- Ta2PtGa3 (R-3m), on the lattice of Ta2PtCu3: r²SCAN (remark: without LO-TO splitting) highest zone-center phonon 405 cm-1
- GeSi5C5Sn (P3m1), +1.6% biaxial strain in the (0001) plane: GFN1-xTB (tight binding) (remark: without LO-TO splitting) highest zone-center phonon 829 cm-1
- monoclinic SbTe₂ (#12): PET-OMAD-S+D3(BJ) (machine-learned potential) (remark: without LO-TO splitting) highest zone-center phonon 166 cm-1
- monoclinic CsK₂RbAu₂P₂ (#6): HSE (remark: without LO-TO splitting) highest zone-center phonon 305 cm-1
- tetragonal perovskite KNbO₃, +2% uniaxial strain along [001], other dimensions held: HSE (remark: without LO-TO splitting) highest zone-center phonon 697 cm-1 [observed: unstrained KNbO3 (orthorhombic perovskite, Amm2): highest zone-centre phonon = 600 cm⁻¹ (ceramic, 300 K, Raman)]
- hexagonal Be₃N₂ (#194), -1.2% biaxial strain in the (0001) plane: PET-OMAD-S (machine-learned potential) (remark: without LO-TO splitting) highest zone-center phonon 1073 cm-1
- orthorhombic V₅Mo (#65): GGA-PBEsol (remark: without LO-TO splitting) highest zone-center phonon 292 cm-1
- rhombohedral Ge₃Si₂ (#166), +1.5% biaxial strain in the (0001) plane: Tersoff (force field) (remark: without LO-TO splitting) highest zone-center phonon 480 cm-1